{"compound": "Ag2NbO6P", "space_group": "#12", "method": "DFT-HSE06", "theoretical direct gap E_g^dir [eV]": 4.13, "theoretical band gap in the presence of spin-orbit coupling [eV]": 4.00}
{"compound": "C2H6OSe", "space_group": "#2", "method": "DFT-HSE06", "theoretical direct gap E_g^dir [eV]": 5.22, "theoretical band gap in the presence of spin-orbit coupling [eV]": 5.15}
{"compound": "NbCuO3", "space_group": "#14", "measured": "NbCuO3 (C2/m): smallest direct gap 2.09 eV (powder, diffuse reflectance), band gap 1.89 eV (powder, diffuse reflectance)", "method": "DFT-HSE06", "theoretical direct gap E_g^dir [eV]": 1.99, "theoretical band gap in the presence of spin-orbit coupling [eV]": 1.81}
{"compound": "PuAc2Rb3Te6", "space_group": "#12", "method": "DFT-HSE06", "theoretical direct gap E_g^dir [eV]": 2.29}
{"compound": "KCu4P3O12", "space_group": "#2", "method": "DFT-HSE06", "theoretical direct gap E_g^dir [eV]": 3.82}
{"compound": "NaInI4", "space_group": "P21/c", "method": "DFT-HSE06", "theoretical direct gap E_g^dir [eV]": 3.27, "theoretical band gap in the presence of spin-orbit coupling [eV]": 2.98, "theoretical spin-orbit-corrected direct band-gap energy [eV]": 2.98}
{"compound": "URb2Te2Se", "space_group": "#12", "method": "DFT-HSE06", "theoretical direct gap E_g^dir [eV]": 2.02}
{"compound": "Ba3Sc2(PO4)4", "space_group": "P21/c", "method": "DFT-HSE06", "theoretical direct gap E_g^dir [eV]": 6.81, "theoretical band gap in the presence of spin-orbit coupling [eV]": 6.81}
{"compound": "Au2ZnSiTe4", "space_group": "#121", "method": "DFT-HSE06", "theoretical direct gap E_g^dir [eV]": 0.25, "theoretical band gap in the presence of spin-orbit coupling [eV]": 0.00}
{"compound": "Cs3V4O14Te2Cl", "space_group": "#58", "method": "r²SCAN+U", "theoretical direct gap E_g^dir [eV]": 2.10, "theoretical band gap in the presence of spin-orbit coupling [eV]": 2.06}
{"compound": "Eu3P6O6N8", "space_group": "#147", "method": "DFT-HSE06", "theoretical direct gap E_g^dir [eV]": 3.62}
{"compound": "Na2C6O4Br2·4H2O", "space_group": "#2", "method": "DFT-HSE06", "theoretical direct gap E_g^dir [eV]": 2.36, "theoretical band gap in the presence of spin-orbit coupling [eV]": 2.33}